crystal  symmetry  system  theory  remark  result  experimental value
TlInTe3  R3m  -  LDA  -  V/N 30 Å³ per atom  -
C14 Os₂Hf  -  [11-20] axis strained uniaxially by +1.5%  r²SCAN  -  lattice parameter a 5.178 Å; unit cell dimension c 8.496 Å; density 18.64 g/cm^3; mean distance to the closest neighbouring atom 2.689 Å; minimum first-shell distance around Hf 3.018 Å; maximum first-shell bond length around hafnium 3.221 Å  unstrained Os2Hf (C14, P63/mmc): a = 5.184, c = 8.468 Å
TlGaAlP3  Imm2  -  rSCAN  -  computed smallest valence-to-conduction band gap at the same k-point 1.301 eV  -
rhombohedral ZnMgSiGeO₆  R3  +1% strain along the [0001] axis, no transverse cell relaxation  PET-OMat-S (machine-learned potential)  -  strain energy 0.834 meV/atom; σ_uniaxial (tensile > 0) 2.719 GPa  -
tetragonal TaFePb₂O₆  P4/mmm  +2.4% biaxial strain parallel to (001)  r²SCAN  not the ground state  density of states within about 0.2 eV of the Fermi energy 0.039 states/eV per atom; spin polarisation in the vicinity of the Fermi level -24.08 %; maximum spin magnetic moment on a single atom 3.949 μB  unstrained TaFePb2O6 (alloy, R3m): ordered moment = 3.08 μB (for Fe, 10 K, neutron powder diffraction)
cubic PbZrSr₂O₆  Fm-3m  -  PBE  -  hole effective mass (harmonic mean over directions) 1.086 mₑ  -
trigonal Mg₃SeTe₂  P3m1  -  PET-OMat-S+D3(BJ) (machine-learned potential)  -  formation energy -0.9 eV atom⁻¹  -
rhombohedral Mo₃C₂P  R32  (0001) biaxial strain, ε∥ = +2%, ε⊥ = 0  revPBE  -  density of states within about 0.2 eV of the Fermi energy 0.292 states/eV per atom  -